Computed values

According to r2SCAN meta-GGA, the ruthenium palladium nickel silicide Ru4PdNi3Si4 (space group Pm, No. 6) (+1% uniaxial strain along [010]) has a cell length a of 5.216 angstrom, a unit-cell parameter b of 3.970 angstrom, a c-axis length of 7.222 angstrom, a calculated density of 8.904 g cm⁻³, an average distance from each atom to its closest neighbor of 2.363 angstrom and a shortest Ru–neighbor distance in the first coordination shell of 2.319 angstrom. At the DFT (PBE) level, 2H-silicon carbide shows a cell length a of 3.090 angstrom, a c-axis length of 5.071 angstrom, a calculated density of 3.176 g cm⁻³, an average distance from each atom to its closest neighbor of 1.892 angstrom, a shortest C–neighbor distance in the first coordination shell of 1.892 angstrom and a d_max from C to its first coordination shell of 1.906 angstrom. As measured, it has a = 3.08, c = 5.05 Å (2H (wurtzite)) and a density of 3.2 g/cm³ (2H wurtzite, single crystal, X-ray density, X-ray diffraction). According to DFT (PBEsol), Al3PAs2 (space group P3m1, No. 156) has a cell length a of 3.967 angstrom, a c-axis length of 9.719 angstrom, a calculated density of 3.282 g cm⁻³ and an average distance from each atom to its closest neighbor of 2.413 angstrom. At the DFT (PBEsol) level, Li2PtF6 (space group P42/mnm) (+2% biaxial strain in the (001) plane) shows a cell length a of 4.729 angstrom, a c-axis length of 9.064 angstrom, a calculated density of 5.292 g cm⁻³, an average distance from each atom to its closest neighbor of 1.969 angstrom, a shortest Pt–neighbor distance in the first coordination shell of 1.952 angstrom and a d_max from Pt to its first coordination shell of 1.956 angstrom. When unstrained Li2PtF6 (Na2SnF6 type, P21/c) is measured, the density is 5.33 g/cm³ (direct density measurement). When unstrained Li2PtF6 (P42/mnm) is measured, a = 4.643, c = 9.123 Å (150 K, diffraction). According to DFT (PBEsol), cesium silver antimony bromide (space group I4/mmm, No. 139) has a cell length a of 7.836 angstrom, a c-axis length of 11.08 angstrom, a calculated density of 4.761 g cm⁻³ and an average distance from each atom to its closest neighbor of 2.989 angstrom. According to DFT-LDA, FeCoPt2B4 (space group Pm) (-0.8% biaxial strain in the (100) plane) has a cell length a of 3.844 angstrom, a unit-cell parameter b of 2.996 angstrom, a c-axis length of 6.246 angstrom, a calculated density of 12.66 g cm⁻³, an average distance from each atom to its closest neighbor of 1.946 angstrom and a shortest B–neighbor distance in the first coordination shell of 1.800 angstrom. According to DFT (PBE), LiMnO2 (space group P2/c) has a cell length a of 2.798 angstrom, a unit-cell parameter b of 5.733 angstrom, a c-axis length of 5.462 angstrom, a calculated density of 4.142 g cm⁻³, an average distance from each atom to its closest neighbor of 1.950 angstrom and a ∠(a, c) of the conventional cell of 120.8 °. In experiments on LiMnO2 (orthorhombic, Pmmn), the density is 4.2 g/cm³. At the DFT (PBEsol) level, chromium tantalate (space group I4_1md, No. 109) (+3% biaxial strain in the (001) plane) shows a cell length a of 6.774 angstrom, a c-axis length of 5.848 angstrom, a calculated density of 7.350 g cm⁻³, an average distance from each atom to its closest neighbor of 1.954 angstrom, a shortest Cr–neighbor distance in the first coordination shell of 1.973 angstrom and a d_max from Cr to its first coordination shell of 2.033 angstrom. At the DFT (PBE) level, ordered In0.75Ga0.25N (space group P6_3mc, No. 186) shows a cell length a of 6.978 angstrom, a c-axis length of 5.656 angstrom, a calculated density of 6.547 g cm⁻³ and an average distance from each atom to its closest neighbor of 2.049 angstrom. At the DFT (PBE) level, B4C2Ge (space group R3m, No. 160) (at 3 GPa) shows a cell length a of 2.681 angstrom, a c-axis length of 28.22 angstrom, a calculated density of 3.969 g cm⁻³, an average distance from each atom to its closest neighbor of 1.709 angstrom and a first-shell ⟨d⟩ at the B site of 1.680 angstrom. According to DFT (PBEsol), SnSi2CGe2 (space group Imm2, No. 44) (+2.4% biaxial strain in the (001) plane) has a cell length a of 3.703 angstrom, a unit-cell parameter b of 3.929 angstrom, a c-axis length of 16.09 angstrom, a calculated density of 4.713 g cm⁻³, an average distance from each atom to its closest neighbor of 2.249 angstrom and a shortest Si–neighbor distance in the first coordination shell of 2.057 angstrom. According to r2SCAN meta-GGA, the zinc indium aluminum oxide ZnInAlO4 (space group Imma, No. 74) has a cell length a of 5.903 angstrom, a unit-cell parameter b of 6.120 angstrom, a c-axis length of 8.571 angstrom, a calculated density of 5.816 g cm⁻³, an average distance from each atom to its closest neighbor of 1.970 angstrom and a shortest O–neighbor distance in the first coordination shell of 1.912 angstrom.